Computed values

Y₃Au₂Ga in P4/mmm, No. 123, -0.75% strain applied along the [100] axis / PBEsol (remark: without LO-TO splitting) / highest Γ-point phonon frequency 168 cm⁻¹
CsH2N in P21/m / AM05 (remark: without LO-TO splitting) / highest Γ-point phonon frequency 3345 cm⁻¹
Ga₄AsPSb₂ in I-4, No. 82, +1.5% strain applied along the [100] axis / PBEsol (remark: without LO-TO splitting) / highest Γ-point phonon frequency 337 cm⁻¹
PbFCl-type SrFBr / PBEsol (remark: without LO-TO splitting) / highest Γ-point phonon frequency 288 cm⁻¹
YAgSSe in P2₁, No. 4 / PET-MAD-S 1.6 (machine-learned potential) (remark: without LO-TO splitting) / highest Γ-point phonon frequency 288 cm⁻¹
La₄Ga₂N in I4/mmm, No. 139 / PBEsol (remark: without LO-TO splitting) / highest Γ-point phonon frequency 328 cm⁻¹
RbPbTlBr₆ in P312, No. 149 / PBEsol (remark: without LO-TO splitting) / highest Γ-point phonon frequency 145 cm⁻¹
Zn₂PbO₄ in Fd-3m, No. 227 / AM05 (remark: without LO-TO splitting) / highest Γ-point phonon frequency 593 cm⁻¹
Ni₅Al₃ in Cmmm, No. 65, (100) biaxial strain, ε = +1% / HSE06 (remark: without LO-TO splitting) / highest Γ-point phonon frequency 401 cm⁻¹
wurtzite BP, +0.8% strain applied along the [11-20] axis / r²SCAN (remark: without LO-TO splitting) / highest Γ-point phonon frequency 814 cm⁻¹; vs expt.: unstrained BP (zinc blende, F-43m): highest zone-centre phonon = 794 cm⁻¹ (300 K, Raman scattering)
CuGa₃As₂Se₂ in P-4m2, No. 115, 1.5 GPa / PET-MAD-S 1.6 (machine-learned potential) (remark: without LO-TO splitting) / highest Γ-point phonon frequency 276 cm⁻¹
TiP in Fm-3m, No. 225 / PET-OMat-S (machine-learned potential) (remark: without LO-TO splitting) / highest Γ-point phonon frequency 355 cm⁻¹
AgGeSeF in P4/nmm, No. 129 / SevenNet-0 (machine-learned potential) (remark: without LO-TO splitting) / highest Γ-point phonon frequency 269 cm⁻¹
CoCuPd₈ in Cmmm, No. 65, 9 GPa / EAM (force field) (remark: without LO-TO splitting) / highest Γ-point phonon frequency 256 cm⁻¹
FeRh₂In in P4/mmm, No. 123 / r²SCAN (remark: without LO-TO splitting) / highest Γ-point phonon frequency 248 cm⁻¹
TaNO in I4₁md, No. 109, (001) biaxial strain, ε = +1.5% / PBEsol (remark: without LO-TO splitting) / highest Γ-point phonon frequency 779 cm⁻¹; vs expt.: unstrained TaNO (P21/c): highest zone-centre phonon = 835 cm⁻¹ (powder, Raman at ambient conditions)
Ga₄Te₃Se in Pm, No. 6 / r2SCAN+D3(BJ) (remark: without LO-TO splitting) / highest Γ-point phonon frequency 292 cm⁻¹
InGaTe2 in I4/mcm / BEEF-vdW (remark: without LO-TO splitting) / highest Γ-point phonon frequency 214 cm⁻¹
AlIn₃S₂Se₄ in Cm, No. 8, at the lattice parameters of AlGa₃S₂Se₄ / HSE06 (remark: without LO-TO splitting) / highest Γ-point phonon frequency 493 cm⁻¹
CaSF in C2/m, No. 12 / PBEsol (remark: doubtful: it relaxed to a cell whose proportions differ from the given one's by over 8%; without LO-TO splitting) / highest Γ-point phonon frequency 516 cm⁻¹
CsRbLi₂Hg₂Se₄ in Cmm2, No. 35 / PBEsol (remark: without LO-TO splitting) / highest Γ-point phonon frequency 353 cm⁻¹
WMoSn in I4/mmm, +1% biaxial strain in the (001) plane / PBEsol (remark: without LO-TO splitting) / highest Γ-point phonon frequency 248 cm⁻¹
Sc₃In₂AlN₆ in Amm2, No. 38 / PBEsol (remark: without LO-TO splitting) / highest Γ-point phonon frequency 628 cm⁻¹
Rb₂MgCdF₆ in Fm-3m, No. 225 / SevenNet-l3i5 (machine-learned potential) (remark: without LO-TO splitting) / highest Γ-point phonon frequency 471 cm⁻¹
Si₅C in P-6m2, No. 187, -2% strain applied along the [1-100] axis / PET-OMAD-S (machine-learned potential) (remark: without LO-TO splitting) / highest Γ-point phonon frequency 724 cm⁻¹
CdHgS2 in R3m, at 1.5 GPa / r²SCAN (remark: without LO-TO splitting) / highest Γ-point phonon frequency 301 cm⁻¹
KLu₂FeO₆ in R-3, No. 148 / r²SCAN (remark: without LO-TO splitting) / highest Γ-point phonon frequency 706 cm⁻¹
V₅Pd in Cmmm, No. 65, 3 GPa / MEAM (force field) (remark: doubtful: it relaxed to a cell whose proportions differ from the given one's by over 8%; without LO-TO splitting) / highest Γ-point phonon frequency 296 cm⁻¹
beta-NiAl, sheared by +2.25% between the [001] and [110] axes / PET-OMAD-S (machine-learned potential) (remark: without LO-TO splitting) / highest Γ-point phonon frequency 314 cm⁻¹
KLi₂P in R3m, No. 160 / PBEsol (remark: without LO-TO splitting) / highest Γ-point phonon frequency 469 cm⁻¹
SrBi₂ZrO₆ in R-3, No. 148 / r²SCAN (remark: without LO-TO splitting) / highest Γ-point phonon frequency 648 cm⁻¹
CdZnOS in P4/nmm, No. 129 / HSE06 (remark: without LO-TO splitting) / highest Γ-point phonon frequency 601 cm⁻¹